Simulation summary

Ga₃InP₂Sb₂ in No. 160 by PBEsol (remark: doubtful: it includes the strain energy of another functional's geometry) -> ΔHf -0.17 eV atom⁻¹
InSbOF₅ in No. 12, shear strain of +6.75% between the [001] and [010] directions by PBEsol -> theoretical band gap Eg 0.63 eV
BiCd₂AsTe₆ in No. 157 by PBE -> ρ 6.499 g/cm3, mean nearest-neighbour (NN) spacing 2.889 Å, cell parameter a 7.179 Å, c 7.294 Å, As-site bond length averaged over the 3 nearest neighbours 2.666 Å
Zn₂Mg₅S₇ in No. 71 by vdW-DF-cx -> V/N 17.6 Å³ per atom
ordered Ge₀.₇₅Si₀.₂₅ in No. 12, (001) plane strained biaxially by -1% by Tersoff (force field) (remark: without LO-TO splitting) -> highest optical phonon frequency at Γ 505 cm^-1
WS₂ in No. 194, uniaxial [112̄0] strain of +2% by PBE -> theoretical band gap Eg 0.88 eV; vs experiment: WS2 (layered van der Waals crystal, P63/mmc): band gap 1.4 eV (300 K, ionic liquid-gated ambipolar transistor transfer curves)
CuAu-I-type GaAs₀.₅Sb₀.₅, uniaxial [001] strain of +0.5% by PW91 -> E_strain 0.135 meV atom⁻¹, σ_uniaxial (tensile > 0) 0.317 GPa
GaAlN2 in P3m1 by GW (G₀W₀@PBE) -> theoretical lowest direct bandgap 4.138 eV
ordered Mg₀.₅Zn₀.₅O in No. 166, (0001) plane strained biaxially by -0.5% by LDA -> V/N 9.2 Å³ per atom
ZrTi₂Ba₃O₉ in No. 65, -2.4% biaxial strain parallel to (001), zero out-of-plane strain by PBE -> theoretical lowest direct bandgap 2.207 eV
dolomite-type MgB₂SnO₆ by LDA -> ΔHf -2.53 eV atom⁻¹
MoTiN₂ in No. 194, (0001) plane strained biaxially by +2% by revPBE -> density of states within about 0.2 eV of the Fermi energy 0.632 states/eV per atom
ordered Ga₁.₅In₀.₅O₃ in No. 8 by GW (G₀W₀@PBE) -> theoretical band gap Eg 3.57 eV; vs experiment: Ga1.5In0.5O3 (alloy): band gap 4.55 eV (PLD film)
LuSBr in Pmmn by rev-vdW-DF2 -> ρ 5.784 g/cm3, mean nearest-neighbour (NN) spacing 2.683 Å, cell parameter a 3.922 Å, b lattice parameter 5.257 Å, c 7.990 Å, Lu-site bond length averaged over the 6 nearest neighbours 2.691 Å; vs experiment: density 5.67 g/cm³ (FeOCl type, X-ray density)
ZrPbO₃ in No. 99 by PET-MAD-S 1.6 (machine-learned potential) (remark: without LO-TO splitting) -> highest optical phonon frequency at Γ 554 cm^-1
Sn₂AuCu₅ in No. 38 by PBEsol -> cell parameter a 4.282 Å, b lattice parameter 5.682 Å, c 9.704 Å, ρ 10.58 g/cm3, mean nearest-neighbour (NN) spacing 2.633 Å
CoAuCu2Sn4 in P3m1 by PET-OMat-S (machine-learned potential) -> stiffness matrix element C44 39.87 GPa, νH 0.350, speed of sound (longitudinal, polycrystalline) 3.660 km/s, transverse wave speed cT in a polycrystalline solid 1.759 km/s, θD from elastic constants 218.2 K
GaIn₂BSb₄ in No. 6 by PBEsol -> ΔHf 0.13 eV atom⁻¹
B2 CoFe by r2SCAN -> magnetization M 2.41 μ_B/atom; vs experiment: saturation moment per atom 2.35 μB (CuZn type, 0 K, ordered state)
CdI2-type MgI₂, (0001) plane strained biaxially by +1.2% by PBE+D3(BJ) -> V/N 34.0 Å³ per atom; vs experiment: unstrained MgI2 (P-3m1): volume 34.18 Å³/atom (150 K, diffraction)
Ta₃SbO₁₀ in No. 6 by PBEsol -> reciprocal of the direction-averaged inverse hole effective mass 2.095 mₑ
GaInSc₂O₆ in No. 146 by PBEsol -> reciprocal of the direction-averaged inverse hole effective mass 1.965 mₑ
GaScO₃ in No. 12, (010) plane strained biaxially by -2.4% by PBE -> cell parameter a 12.66 Å, b lattice parameter 3.248 Å, c 5.868 Å, ρ 4.583 g/cm3, mean nearest-neighbour (NN) spacing 1.894 Å, distance from gallium to the closest atom in its first coordination shell 1.838 Å
AgCo in No. 187, uniaxial [112̄0] strain of -1% by WC -> density of states within about 0.2 eV of the Fermi energy 1.127 states/eV per atom, average electron speed at the Fermi level 3.052 10⁵ m/s, DOS spin polarization near EF -73.96 %, maximum spin magnetic moment on a single atom 1.792 Bohr magnetons